## Au6Cs4S5 (P31m), uniaxial [0001] strain of +0.5%
PBEsol results
remark: without LO-TO splitting
top zone-centre optical mode: 356 cm⁻¹

## In2AlPAs2 (Imm2)
PBE results
remark: without LO-TO splitting
top zone-centre optical mode: 365 cm⁻¹

## beta-Li3PO4 (Pmn21), -1.5% biaxial strain in the (100) plane
PBE results
remark: without LO-TO splitting
top zone-centre optical mode: 1017 cm⁻¹
experimental value: unstrained Li3PO4 (Pmn21): highest zone-centre phonon 1093 cm⁻¹ (powder, infrared absorption)

## α′-FeCo, uniaxial [110] strain of -2%
PBE results
remark: without LO-TO splitting
top zone-centre optical mode: 251 cm⁻¹

## Nb2LaKSe6 (P4/mmm)
SevenNet-l3i5 (machine-learned potential) results
remark: without LO-TO splitting
top zone-centre optical mode: 247 cm⁻¹

## TiHfY2O7 (Cm)
MACE-MPA-0 (machine-learned potential) results
remark: without LO-TO splitting
top zone-centre optical mode: 778 cm⁻¹

## β-tin elemental silicon (I4_1/amd), uniaxial [110] strain of +4.5%
MACE-MPA-0 (machine-learned potential) results
remark: without LO-TO splitting
top zone-centre optical mode: 235 cm⁻¹
experimental value: unstrained Si (Fd-3m): highest zone-centre phonon 520 cm⁻¹ (Raman scattering)

## NbBiCa2O6 (P4/mmm)
SevenNet-0 (machine-learned potential) results
remark: without LO-TO splitting
top zone-centre optical mode: 732 cm⁻¹

## Fe3CoB2 (Fmm2)
MACE-MPA-0 (machine-learned potential) results
remark: without LO-TO splitting
top zone-centre optical mode: 527 cm⁻¹

## antiperovskite Ca3NSb
MACE-MPA-0 (machine-learned potential) results
remark: without LO-TO splitting
top zone-centre optical mode: 291 cm⁻¹

## Na4H3F (P4/mmm), +2.25% [110]/[001] shear strain
BLYP+D3(BJ) results
remark: without LO-TO splitting
top zone-centre optical mode: 1009 cm⁻¹

## B2 nickel monoaluminide, +1.5% equibiaxial strain in (001), other strain components zero
PBEsol results
remark: without LO-TO splitting
top zone-centre optical mode: 286 cm⁻¹

## Sn2Cs2Br3I3 (Pmmm)
LDA results
remark: without LO-TO splitting
top zone-centre optical mode: 120 cm⁻¹

## tetragonal tungsten silicide, uniaxial [100] strain of -3%
MACE-MPA-0 (machine-learned potential) results
remark: without LO-TO splitting
top zone-centre optical mode: 414 cm⁻¹
experimental value: WSi2 (I4/mmm): highest zone-centre phonon 450 cm⁻¹ (film, Raman scattering)

## Ge5Si (Imm2), +1% equibiaxial strain in (001), other strain components zero
PBEsol results
remark: without LO-TO splitting
top zone-centre optical mode: 379 cm⁻¹

## w-aluminium nitride
AM05 results
remark: without LO-TO splitting
top zone-centre optical mode: 718 cm⁻¹
experimental value: AlN (F-43m): highest zone-centre phonon 646 cm⁻¹ (film, infrared spectroscopic ellipsometry)